DFT results

r²SCAN+U predicts that wolframite-type MnMoO4 (P2/c) has a computed minimum vertical gap between the valence and conduction bands of 1.92 eV and a computed energy gap including spin-orbit interaction of 1.79 eV.
HSE predicts that barium silver niobium oxide (Ba2AgNb3O10) (I-4m2) has a computed minimum vertical gap between the valence and conduction bands of 2.42 eV and a computed energy gap including spin-orbit interaction of 2.29 eV.
HSE predicts that yttrium tungstate (P2_13) has a computed minimum vertical gap between the valence and conduction bands of 6.30 eV and a computed energy gap including spin-orbit interaction of 6.25 eV.
HSE gives copper niobium oxide (Cu2Nb4O11) (P1) a computed minimum vertical gap between the valence and conduction bands of 2.14 eV.
r²SCAN+U gives CoSc2O4 (P4122) a computed minimum vertical gap between the valence and conduction bands of 3.09 eV.
HSE gives the Rb-Sn compound RbSn (I4_1/acd) a computed minimum vertical gap between the valence and conduction bands of 1.34 eV, a computed energy gap including spin-orbit interaction of 1.20 eV, a mass density of 3.96 g/cm3 and an energy relative to competing phases of -124 meV/atom.
HSE gives Ca2Ga2O5 (Ima2) a computed minimum vertical gap between the valence and conduction bands of 4.03 eV, a computed energy gap including spin-orbit interaction of 4.03 eV, a mass density of 4.57 g/cm3 and an energy relative to competing phases of 24 meV/atom.
HSE predicts that Cs3LuH6 (C2/m) has a computed minimum vertical gap between the valence and conduction bands of 3.80 eV, a computed energy gap including spin-orbit interaction of 3.73 eV, a mass density of 3.89 g/cm3 and an energy relative to competing phases of 49 meV/atom.
HSE predicts that Gd6Y6Mg3Al10Si6O48 (R-3) has a computed minimum vertical gap between the valence and conduction bands of 5.56 eV.
HSE predicts that Hg2CdTeS2 (Cc) has a computed minimum vertical gap between the valence and conduction bands of 0.62 eV and a computed energy gap including spin-orbit interaction of 0.52 eV.
HSE gives Bi4Se5S (C2/m) a computed minimum vertical gap between the valence and conduction bands of 0.76 eV.
r²SCAN+rVV10 predicts that Ag3SbSe2S2 (C2) has a computed minimum vertical gap between the valence and conduction bands of 0.54 eV.
HSE gives calcium gallium oxide (CaGa4O7) (C2/c) a computed minimum vertical gap between the valence and conduction bands of 4.45 eV, a mass density of 4.38 g/cm3 and an energy relative to competing phases of -21 meV/atom.
HSE gives MgInO(PO4) (Pnma) a computed minimum vertical gap between the valence and conduction bands of 5.29 eV and a computed energy gap including spin-orbit interaction of 5.26 eV.
HSE gives YSbO3 (R-3) a computed minimum vertical gap between the valence and conduction bands of 4.78 eV.
HSE gives double perovskite tricalcium tungstate a computed minimum vertical gap between the valence and conduction bands of 4.90 eV and a computed energy gap including spin-orbit interaction of 4.64 eV. Measurements on Ca3WO6 (P21/c) find a band gap of 3.6 eV (powder, diffuse reflectance).
HSE gives AcNbO4 (P21/c) a computed minimum vertical gap between the valence and conduction bands of 5.75 eV.
HSE gives lead platinum chloride (PbPtCl4) (Cmc2_1) a computed minimum vertical gap between the valence and conduction bands of 3.12 eV, a computed energy gap including spin-orbit interaction of 2.68 eV, a mass density of 5.01 g/cm3 and an energy relative to competing phases of 26 meV/atom.
HSE predicts that hafnium(IV) silicate (Cmcm) has a computed minimum vertical gap between the valence and conduction bands of 5.30 eV and a computed energy gap including spin-orbit interaction of 4.94 eV. In experiments on HfSiO4 (amorphous), the band gap is 6.0 eV.
HSE gives Li2MgCdAl2P4 (I-4) a computed minimum vertical gap between the valence and conduction bands of 2.19 eV and a computed energy gap including spin-orbit interaction of 2.17 eV.
r²SCAN predicts that cadmium zirconate (Pna2_1) has a computed minimum vertical gap between the valence and conduction bands of 3.21 eV.
HSE06+D3 predicts that CdIn2SnAs4 (I-42m) has a computed minimum vertical gap between the valence and conduction bands of 0.51 eV, a computed energy gap including spin-orbit interaction of 0.41 eV, a mass density of 5.80 g/cm3 and an energy relative to competing phases of 2 meV/atom.
HSE predicts that Li2GeSe3 (P21/c) has a computed minimum vertical gap between the valence and conduction bands of 2.65 eV and a computed energy gap including spin-orbit interaction of 2.39 eV.
r²SCAN+U gives nickel(II) dichromate (C2/c) a computed minimum vertical gap between the valence and conduction bands of 2.36 eV.
HSE predicts that magnesium cadmium zinc sulfide (Mg2CdZn2S5) (Pmm2) has a computed minimum vertical gap between the valence and conduction bands of 3.16 eV.
HSE gives bismuth gallium fluoride (BiGaF8) (C2/m) a computed minimum vertical gap between the valence and conduction bands of 4.87 eV.
HSE predicts that zinc indium fluoride (ZnInF3) (Pm-3m) has a computed minimum vertical gap between the valence and conduction bands of 3.93 eV and a computed energy gap including spin-orbit interaction of 3.55 eV.
HSE gives nickel vanadium oxide (Ni6V2O9) (R-3) a computed minimum vertical gap between the valence and conduction bands of 2.87 eV, a mass density of 6.09 g/cm3 and an energy relative to competing phases of 45 meV/atom.
HSE gives Rb2Zn6O7 (Pnnm) a computed minimum vertical gap between the valence and conduction bands of 2.62 eV and a computed energy gap including spin-orbit interaction of 2.62 eV.
HSE gives CsLuO2 (P63/mmc) a computed minimum vertical gap between the valence and conduction bands of 4.46 eV.
HSE gives α-quartz silicon(IV) oxide (P3_121) a computed minimum vertical gap between the valence and conduction bands of 8.08 eV. Experiment gives SiO2 (P42/mnm) an optical gap of 8.75 eV (single crystal, 290 K, optical absorption threshold).
HSE predicts that magnesium zinc oxide (MgZnO2) (Pmc2_1) has a computed minimum vertical gap between the valence and conduction bands of 3.86 eV. Measurements on MgZnO2 (alloy, P63mc) find a band gap of 4.5 eV (film).